{"formula": "KScSn2O6", "sg": "Amm2", "xc": "revTPSS", "cell volume per atom [A^3/atom]": 13.6}
{"formula": "Hf3S5Se", "case": "ultrathin sheet, -0.75% in-plane biaxial strain", "xc": "PBEsol", "average nearest-neighbor distance [angstrom]": 2.533, "z_max − z_min of the atomic positions [angstrom]": 3.083, "smallest first-neighbour distance of selenium [angstrom]": 2.655, "longest Se–X distance (X = first-shell neighbor) [angstrom]": 2.655}
{"formula": "Ge3Si7", "sg": "R3m", "xc": "PET-OMAD-S (machine-learned potential)", "Debye temperature derived from elastic moduli [K]": 451.1}
{"formula": "alpha-Ga4GeO8", "sg": "C2/m", "case": "+1% biaxial strain in the (010) plane", "xc": "PBEsol", "a-axis lattice constant [angstrom]": 12.37, "b-axis length [angstrom]": 2.997, "length of lattice vector c [angstrom]": 9.503, "density [g/cm³]": 5.516, "average nearest-neighbor distance [angstrom]": 1.864, "smallest first-neighbour distance of gallium [angstrom]": 1.828, "experiment": "Ga4GeO8 (C2/m): a = 12.169, b = 3.005, c = 9.414 Å (diffraction, on the paper's own axes)"}
{"formula": "SnPbSSe", "sg": "Pmm2", "xc": "PBEsol", "cell volume per atom [A^3/atom]": 26.4}
{"formula": "WHfTe4", "case": "sheet", "xc": "HSE06", "computed electronic band gap [eV]": 0.00}
{"formula": "In2AlAs3", "sg": "P-3m1", "xc": "PBE", "mean density of states in a window of roughly ±0.4 eV centred on E_F [states/eV per atom]": 0.446}
{"formula": "AgCs3O", "sg": "P63/mmc", "xc": "PBEsol", "computed E_g^dir [eV]": 1.523}
{"formula": "TiO2", "sg": "P3221", "xc": "PBEsol", "cell volume per atom [A^3/atom]": 19.6, "experiment": "TiO2 (P42/mnm): volume = 10.41 Å³/atom (diffraction)"}
{"formula": "NiPtSi2", "sg": "Pm", "case": "+4.5% shear, axes [100] and [010]", "xc": "PET-OMat-S (machine-learned potential)", "elastic strain energy [meV atom⁻¹]": 6.594, "shear stress τ [GPa]": 3.623}
{"formula": "alpha-Pt2Si", "case": "+1.2% (110) biaxial strain", "xc": "MACE-MPA-0 (machine-learned potential)", "remark": "doubtful", "elastic strain energy [meV atom⁻¹]": 2.864, "average in-plane stress (tensile positive) [GPa]": 2.498}
{"formula": "Cu2SrO2", "sg": "I41/amd", "case": "+0.8% (001) biaxial strain", "xc": "MACE-MPA-0 (machine-learned potential)", "elastic strain energy [meV atom⁻¹]": 0.506, "average in-plane stress (tensile positive) [GPa]": 0.666}
{"formula": "In2SeS", "sg": "P-6m2", "case": "P-6m2 configuration, 0% heteroatomic pairs", "xc": "PBE+D3(BJ)", "density [g/cm³]": 5.105, "average nearest-neighbor distance [angstrom]": 2.598, "a-axis lattice constant [angstrom]": 3.958, "length of lattice vector c [angstrom]": 32.66}
{"formula": "Sn3SiC4", "sg": "P-43m", "case": "-2.4% biaxial strain in the (001) plane", "xc": "PBE", "density [g/cm³]": 6.275, "average nearest-neighbor distance [angstrom]": 2.015, "smallest first-neighbour distance of silicon [angstrom]": 1.922, "longest Si–X distance (X = first-shell neighbor) [angstrom]": 1.922, "strain perpendicular to the (001) plane [%]": 1.969}
{"formula": "LaMn2Ge2", "sg": "I4/mmm", "xc": "PET-OMat-S (machine-learned potential)", "cell volume per atom [A^3/atom]": 18.2}
{"formula": "GeSiO4", "sg": "P321", "case": "pressure: 9 GPa", "xc": "vdW-DF-cx", "effective mass of electrons [m0]": 0.84}
{"formula": "SiGe", "sg": "R-3m", "case": "uniaxially strained by +1% along [11-20]", "xc": "PBE", "remark": "without LO-TO splitting", "highest optical phonon frequency at Γ [cm-1]": 458, "experiment": "Si0.5Ge0.5 (diamond-type random alloy, Fd-3m): highest zone-centre phonon = 490 cm⁻¹ (film, 300 K, Raman scattering)"}
{"formula": "Sn2Mo3Hf3", "sg": "R32", "case": "-1.2% (11-20) biaxial strain", "xc": "MS2", "computed electronic band gap [eV]": 0.00}
{"formula": "HfGeO4", "sg": "Cmmm", "case": "-1% (001) biaxial strain", "xc": "LAK", "harmonic mean of the directional hole effective masses [m0]": 1.677, "elastic strain energy [meV atom⁻¹]": 3.843, "average in-plane stress (tensile positive) [GPa]": -4.516}
{"formula": "MoW3Se8", "sg": "Pmm2", "case": "-0.75% (010) biaxial strain", "xc": "HSEsol", "computed E_g^dir [eV]": 1.555}
{"formula": "GaIn2N3", "sg": "Imm2", "xc": "PET-MAD-S 1.6 (machine-learned potential)", "G_H [GPa]": 68.42, "Young's modulus (Voigt–Reuss–Hill average) [GPa]": 178.4, "Poisson's ratio (Voigt–Reuss–Hill average)": 0.304, "empirical-model Hv [GPa]": 10.33, "polycrystalline P-wave velocity [km/s]": 6.013, "polycrystalline transverse sound velocity [km/s]": 3.193}
{"formula": "PbRhAs2", "sg": "R3m", "case": "at 4 GPa", "xc": "PBE", "remark": "doubtful: it relaxed to a cell whose proportions differ from the given one's by over 8%", "mean density of states in a window of roughly ±0.2 eV centred on E_F [states/eV per atom]": 0.604}
{"formula": "AlCu2InO4", "sg": "P-3m1", "case": "-0.8% biaxial strain in the (0001) plane", "xc": "HSE06", "computed electronic band gap [eV]": 2.13}
{"formula": "AuInTe", "sg": "P63/mmc", "xc": "PBE", "remark": "doubtful: it relaxed to a cell whose proportions differ from the given one's by over 8%", "cell volume per atom [A^3/atom]": 29.6}